Computed values

When SrPt4Bi6 (space group C2/c, no. 15) is calculated with MACE-MPA-0 (machine-learned potential) (remark: without LO-TO splitting), the maximum zone-center phonon frequency (no LO-TO splitting) is 148 cm^-1.
We ran SevenNet-l3i5 (machine-learned potential) on BaGeTeO6 (space group P-6c2) (remark: without LO-TO splitting) and found that its maximum zone-center phonon frequency (no LO-TO splitting) is 690 cm^-1.
When Sc2PbZrO6 (space group R3, no. 146) is calculated with SevenNet-l3i5+D3(BJ) (machine-learned potential) (remark: without LO-TO splitting), the maximum zone-center phonon frequency (no LO-TO splitting) is 636 cm^-1.
When SrCaNI (space group R-3m, no. 166) is calculated with DFT-PBEsol (remark: without LO-TO splitting), the maximum zone-center phonon frequency (no LO-TO splitting) is 437 cm^-1.
When Ca2AuP (space group R3m) is calculated with LC-ωPBE+SOC (remark: without LO-TO splitting), the maximum zone-center phonon frequency (no LO-TO splitting) is 281 cm^-1.
We ran DFT (LDA) on UAl3 (space group Pm-3m) (+2.25% uniaxial strain along [001]) (remark: not the ground state; without LO-TO splitting) and found that its maximum zone-center phonon frequency (no LO-TO splitting) is 291 cm^-1.
We ran DFT-PBEsol on MgRhNiIn (space group F-43m, no. 216) (remark: without LO-TO splitting) and found that its maximum zone-center phonon frequency (no LO-TO splitting) is 286 cm^-1.
When Ta4V2MnFe (space group P4/mmm, no. 123) is calculated with SevenNet-0 (machine-learned potential) (remark: without LO-TO splitting), the maximum zone-center phonon frequency (no LO-TO splitting) is 250 cm^-1.
When Y2NbCu6 (space group P6/mmm, no. 191) is calculated with PET-OMat-S (machine-learned potential) (remark: without LO-TO splitting), the maximum zone-center phonon frequency (no LO-TO splitting) is 247 cm^-1.
When Hf2Cu2GeSiAs2 (space group P-4m2) is calculated with DFT-HSE06 (remark: without LO-TO splitting), the maximum zone-center phonon frequency (no LO-TO splitting) is 307 cm^-1.
We ran PET-OMat-S (machine-learned potential) on GeV2C2Sn (space group I-4m2, no. 119) (remark: without LO-TO splitting) and found that its maximum zone-center phonon frequency (no LO-TO splitting) is 601 cm^-1.
We ran DFT-PBEsol on Ti2V3Cu (space group R-3m, no. 166) (remark: without LO-TO splitting) and found that its maximum zone-center phonon frequency (no LO-TO splitting) is 359 cm^-1.
When Cr3Pt (space group Pm-3m, no. 221) is calculated with DFT-PBEsol (remark: without LO-TO splitting), the maximum zone-center phonon frequency (no LO-TO splitting) is 277 cm^-1.
We ran r2SCAN+D3(BJ) on C5H5BrClN (space group Pca21, no. 29) (remark: without LO-TO splitting) and found that its maximum zone-center phonon frequency (no LO-TO splitting) is 3232 cm^-1.
We ran DFT-r2SCAN on V3NiN (space group Pm-3m, no. 221) (remark: without LO-TO splitting) and found that its maximum zone-center phonon frequency (no LO-TO splitting) is 780 cm^-1.
When La6Cu2ZnAg3 (space group I4mm, no. 107) is calculated with SevenNet-l3i5 (machine-learned potential) (remark: without LO-TO splitting), the maximum zone-center phonon frequency (no LO-TO splitting) is 98 cm^-1.
We ran DFT-PBEsol on Sr2BiI (space group P4/mmm, no. 123) (remark: without LO-TO splitting) and found that its maximum zone-center phonon frequency (no LO-TO splitting) is 129 cm^-1.
When Zr2CuGa3 (space group R-3m) is calculated with PET-OMat-S (machine-learned potential) (remark: without LO-TO splitting), the maximum zone-center phonon frequency (no LO-TO splitting) is 283 cm^-1.
When C4H5N3Se5 (space group P-1, no. 2) is calculated with rVV10 (remark: without LO-TO splitting), the maximum zone-center phonon frequency (no LO-TO splitting) is 3356 cm^-1.
When Co3AgCu2Au2 (space group R3m) is calculated with SevenNet-0 (machine-learned potential) (remark: without LO-TO splitting), the maximum zone-center phonon frequency (no LO-TO splitting) is 212 cm^-1.
When AuInGa4Se8 (space group P-42m, no. 111) is calculated with DFT-PBEsol (remark: without LO-TO splitting), the maximum zone-center phonon frequency (no LO-TO splitting) is 280 cm^-1.
We ran DFT-r2SCAN on 3C-SiC (space group F-43m) (remark: without LO-TO splitting) and found that its maximum zone-center phonon frequency (no LO-TO splitting) is 798 cm^-1. As measured, it has a highest zone-centre phonon of 797.5 cm⁻¹ (3C (zinc blende), 292 K, FTIR reflectance).
When C28H16S2 (space group P21/c, no. 14) (at a pressure of 3 GPa) is calculated with rVV10 (remark: without LO-TO splitting), the maximum zone-center phonon frequency (no LO-TO splitting) is 3220 cm^-1.
We ran PET-MAD-S 1.6 (machine-learned potential) on La4CuAg5 (space group Amm2, no. 38) (remark: without LO-TO splitting) and found that its maximum zone-center phonon frequency (no LO-TO splitting) is 170 cm^-1.
We ran DFT (LDA) on Sc2MnCuC (space group P4/mmm, no. 123) (remark: not the ground state; doubtful; without LO-TO splitting) and found that its maximum zone-center phonon frequency (no LO-TO splitting) is 842 cm^-1.
We ran DFT-r2SCAN on RhNi7 (space group Fm-3m, no. 225) (remark: without LO-TO splitting) and found that its maximum zone-center phonon frequency (no LO-TO splitting) is 306 cm^-1.
When FePtPd14 (space group Amm2, no. 38) is calculated with PET-OMat-S (machine-learned potential) (remark: without LO-TO splitting), the maximum zone-center phonon frequency (no LO-TO splitting) is 219 cm^-1.
We ran DFT-r2SCAN on CoNiP (space group P4/nmm, no. 129) (remark: without LO-TO splitting) and found that its maximum zone-center phonon frequency (no LO-TO splitting) is 508 cm^-1.
When C8H32N4O16P4 (space group I-4, no. 82) (at a pressure of 1 GPa) is calculated with r2SCAN+D3(BJ) (remark: without LO-TO splitting), the maximum zone-center phonon frequency (no LO-TO splitting) is 3425 cm^-1.
When CsNaLiSb (space group P21/m, no. 11) is calculated with PET-MAD-S 1.6+D3(BJ) (machine-learned potential) (remark: without LO-TO splitting), the maximum zone-center phonon frequency (no LO-TO splitting) is 496 cm^-1.
We ran rev-vdW-DF2 on ordered InSe0.5S0.5 (space group P-6m2, no. 187) (remark: without LO-TO splitting) and found that its maximum zone-center phonon frequency (no LO-TO splitting) is 269 cm^-1.
When Cd4ZnS5 (space group R3m) is calculated with PET-MAD-S 1.6 (machine-learned potential) (remark: without LO-TO splitting), the maximum zone-center phonon frequency (no LO-TO splitting) is 328 cm^-1.